DFT results

| Compound | Space group | System | Functional | Remark | Result | observed |
|---|---|---|---|---|---|---|
| hexagonal HfVN2 | P-6m2 | - | DFT (PBE) | - | average volume per atom 10 Å^3/atom | - |
| bcc Sn | - | - | DFT (PBE) | - | density of states within about 0.2 eV of the Fermi energy 0.603 states/eV per atom; average Fermi velocity 14.19 10⁵ m/s | - |
| GeBiSb3S7 | P3m1 | - | r²SCAN+rVV10 | doubtful | harmonic mean of the directional hole effective masses 0.703 m_0 | - |
| LiH | Fm-3m | -3% uniaxial strain along [110] | DFT (PBE) | - | average volume per atom 8 Å^3/atom | unstrained LiH (Fm-3m): volume = 8.45 Å³/atom (diffraction) |
| rock-salt CsBr | Fm-3m | - | DFT (PBEsol) | - | lattice constant a 7.201 Å; crystallographic density Dx 3.786 g cm⁻³; average nearest-neighbor distance 3.600 Å; minimum nearest-neighbour distance for Cs 3.600 Å | a = 7.23 Å (β, rock-salt); CsBr (Pm-3m): density = 4.456 g/cm³ (single crystal, 298 K) |
| hexagonal WC | - | - | MACE-MPA-0 (machine-learned potential) | - | bulk modulus K 496 GPa | bulk modulus = 411.8 GPa (powder, synchrotron XRD in a diamond anvil cell to 50 GPa) |
| orthorhombic Cs2AuInCl6 | Pmn21 | - | MACE-MPA-0 (machine-learned potential) | without LO-TO splitting | highest-frequency Γ mode without LO–TO splitting 304 cm^-1 | - |
| orthorhombic PbMg2SeTe2 | Imm2 | +1% uniaxial strain along [010] | r2SCAN meta-GGA | - | maximum distance from Te to its first-shell neighbors 3.120 Å; average transverse strain -0.424 % | - |
| cubic BaB6 | Pm-3m | +3% biaxial strain in the (111) plane | PET-OMat-S (machine-learned potential) | - | E(ε) − E(0) 17.97 meV atom⁻¹; mean in-plane normal stress in the tension-positive convention 8.499 GPa | - |
| orthorhombic Fe2Co3Ni3 | Pmmm | +2.4% uniaxial strain along [100], other dimensions held | DFT (PBE) | - | net magnetization 1.5 μ_B/atom | - |
| orthorhombic NaAg4CrO4 | Pmmn | - | r2SCAN meta-GGA | - | max. atomic spin moment ms 2.690 Bohr magnetons | - |
| trigonal ordered Hg0.5Zn0.5Te | P3m1 | -0.75% biaxial strain in the (0001) plane | DFT (PBE) | - | E(ε) − E(0) 0.903 meV atom⁻¹; mean in-plane normal stress in the tension-positive convention -0.562 GPa | - |
| orthorhombic BAl3Sb4 | Pmm2 | - | r2SCAN meta-GGA | - | density of states within about 0.2 eV of the Fermi energy 0.299 states/eV per atom | - |
| W2S3Se | P3m1 | at 1.5 GPa | DFT-LDA | - | average volume per atom 17 Å^3/atom | - |
| cubic BaNbO3 | Pm-3m | at 20 GPa | PBEsol+SOC | - | density of states within about 0.2 eV of the Fermi energy 0.218 states/eV per atom | - |
| PtMn | P4/mmm | - | DFT (PBEsol) | doubtful: the run may have ended in a false, metastable or unconverged electronic or spin state | density of states within about 0.4 eV of the Fermi energy 0.653 states/eV per atom; max. atomic spin moment ms 3.351 Bohr magnetons | ordered moment = 4.3 μB (for Mn, neutron diffraction) |
| rhombohedral ScNaH2F2 | R3m | - | DFT-LDA | - | calculated Eg (direct) 3.083 eV | - |
| orthorhombic NbW2Mo2 | Fmmm | +2% uniaxial strain along [100], other dimensions held | PET-MAD-S 1.6 (machine-learned potential) | - | E(ε) − E(0) 6.230 meV atom⁻¹; uniaxial stress (tension positive) 6.078 GPa | - |
| orthorhombic Co2PtPdNi4 | Pmmm | - | DFT (PBE) | - | density of states within about 0.2 eV of the Fermi energy 1.412 states/eV per atom; spin polarisation near the Fermi level -76.61 %; max. atomic spin moment ms 1.799 Bohr magnetons | - |
| tetragonal Pb2NbSnO6 | P4/mmm | - | SevenNet-l3i5 (machine-learned potential) | without LO-TO splitting | highest-frequency Γ mode without LO–TO splitting 599 cm^-1 | - |
| trigonal Mo4Cr2CN5 | P3m1 | -2.4% biaxial strain in the (0001) plane | DFT (PBEsol) | - | average volume per atom 9 Å^3/atom | - |
| tetragonal Cd2SnCuO4 | P4mm | - | DFT (PBE) | - | crystallographic density Dx 6.582 g cm⁻³; average nearest-neighbor distance 2.130 Å; lattice constant a 3.911 Å; cell length c 7.769 Å; avg. NN distance at the Cu site (4 neighbors) 1.964 Å | - |
| TiS2 | - | 2D sheet | DFT (PBEsol) | doubtful | work function φ 5.7 eV | - |
| rhombohedral Re4As6S3 | R3m | +1% uniaxial strain along [11-20] | DFT (PBEsol) | - | average transverse strain -0.238 % | - |
| monoclinic ordered Zr0.5Ti0.5I4 | C2 | -0.5% biaxial strain in the (100) plane | HSE06 hybrid DFT | - | calculated Eg (direct) 2.022 eV | - |
| tetragonal Sn2ZrTiO6 | P4/mmm | - | SevenNet-l3i5 (machine-learned potential) | - | average volume per atom 14 Å^3/atom | - |
| hexagonal Li6CS | P-6m2 | - | SevenNet-l3i5 (machine-learned potential) | - | C44 16.66 GPa | - |
| ZnSiP2 | I-42d | on the lattice of ZnGeP2 | CHGNet 0.3.0 (machine-learned potential) | - | C44 11.59 GPa; Hill-averaged Poisson ratio 0.374; vL (polycrystal) 4.054 km/s; speed of sound (shear waves, polycrystal) 1.818 km/s; ΘD (elastic) 222.5 K | unstrained ZnSiP2 (I-42d): Debye temperature = 445.2 K (calorimetric, extrapolated to 0 K) |
| monoclinic ordered Ga0.25Al0.75As | P2/m | - | SevenNet-l3i5 (machine-learned potential) | - | average volume per atom 19 Å^3/atom | - |
| orthorhombic Ca2RhO4 | Cmce | - | DFT (PBEsol) | - | density of states within about 0.4 eV of the Fermi energy 0.528 states/eV per atom; spin polarisation near the Fermi level -19.13 %; max. atomic spin moment ms 0.352 Bohr magnetons | - |
| orthorhombic Ga4Al2P5As | Pmm2 | -1.5% uniaxial strain along [010] | PET-OMAD-S (machine-learned potential) | - | average volume per atom 20 Å^3/atom | - |
| wurtzite GaSb | - | -1.5% uniaxial strain along [11-20], other dimensions held | SevenNet-0 (machine-learned potential) | without LO-TO splitting | highest-frequency Γ mode without LO–TO splitting 187 cm^-1 | GaSb (F-43m): highest zone-centre phonon = 226 cm⁻¹ (by Raman scattering, on a bulk sample) |